Simulation summary

[r2SCAN+rVV10] orthorhombic RbAlTiO₄ (Pna2₁): ΔE_f = -3.08 eV per atom
[r2SCAN] tetragonal CaCoGa₅ (P4/mmm): ΔE_f = -0.30 eV per atom
[r2SCAN] hexagonal Tm₂Fe₂Br (P6₃/mmc): ΔE_f = -0.58 eV per atom
[r2SCAN] orthorhombic Hf₃Ni₂Si (Cmcm): ΔE_f = -0.61 eV per atom
[r2SCAN] hexagonal Nb₁₆Al₇C₈P (P6̄m2): ΔE_f = -0.59 eV per atom
[r2SCAN+rVV10] cubic Mg₂RuH₆ (Fm3̄m): ΔE_f = -0.41 eV per atom
[r2SCAN] rhombohedral Cs₂Rb₆K₄Na₂Si₄Te₃F₂₄ (R3̄m): ΔE_f = -2.95 eV per atom
[r2SCAN+rVV10] orthorhombic TaS₂ (Pmma): ΔE_f = -1.16 eV per atom [measured: TaS2 (P63/mmc): formation enthalpy = -354 kJ/mol (powder, Kubaschewski's thermochemical tables)]
[r2SCAN] Mg2Ti3O8 (P63mc): ΔE_f = -3.23 eV per atom
[HSE06] Cu2BeHfTe4 (I-4), no spin: ΔE_f = -0.44 eV per atom
[r2SCAN+rVV10] chalcopyrite-type CuPN₂: ΔE_f = -0.33 eV per atom
[r2SCANh] triclinic W₃PoTe₁₂O₄₈ (P1): ΔE_f = -1.13 eV per atom
[r2SCAN+rVV10] hexagonal AgF (P6₃/mmc): ΔE_f = -1.17 eV per atom [measured: AgF (Fm-3m): formation enthalpy = -204.6 kJ/mol (298 K)]
[HSE06] tetragonal La₂HgO₂Te₂ (P4₂/nmc): ΔE_f = -2.31 eV per atom
[r2SCAN] trigonal Ra₃(AsO₄)₂ (P3̄): ΔE_f = -2.31 eV per atom
[r2SCAN] tetragonal LaOs₄B₄ (P4₂/n): ΔE_f = -0.44 eV per atom
[PBEsol] orthorhombic CsSrMnCrN₄ (Pbcm): ΔE_f = -0.69 eV per atom
[r2SCAN] rhombohedral ordered Cu₃Sb₀.₂₅As₀.₇₅ (R3c): ΔE_f = 0.03 eV per atom
[HSE06+D3] triclinic BiGaF₈ (P1̄): ΔE_f = -2.19 eV per atom
[PBE0] monoclinic ZnSCl₂ (C2): ΔE_f = -0.99 eV per atom
[r2SCAN] Sc3TiTa4C8 (C2/m): ΔE_f = -0.85 eV per atom
[HSE06] Ra2BaTe3 (P-3m1): ΔE_f = -1.96 eV per atom
[r2SCAN] LaCo4B (P6/mmm): ΔE_f = -0.10 eV per atom
[r2SCAN] cubic GaSi₂₃ (Pm3̄n): ΔE_f = 0.13 eV per atom
[HSEsol] monoclinic Rb₁₃NaMgGe₁₆ (P2₁/c): ΔE_f = -0.20 eV per atom
[PBEsol] rhombohedral KGe₂(AsO₄)₃ (R3̄): ΔE_f = -1.47 eV per atom
[r2SCAN] tetragonal TaMn₂Al₅ (I4/mmm): ΔE_f = -0.31 eV per atom
[r2SCAN+U] MnSO4 (Cmcm): ΔE_f = -1.85 eV per atom [measured: formation enthalpy = -254.6 kcal/mol (298 K, evaluated from literature data)]
[r2SCAN] triclinic MoSn₁₅Ge₈Si₇Sb (P1): ΔE_f = 0.19 eV per atom
[r2SCAN] PbLa2TeO8 (P-1): ΔE_f = -2.27 eV per atom
[r2SCAN] Au2Ti6N5 (P4/mmm): ΔE_f = -1.45 eV per atom
[r2SCAN] monoclinic NaAg₂Mg₂Ga₃S₈ (P2): ΔE_f = -0.97 eV per atom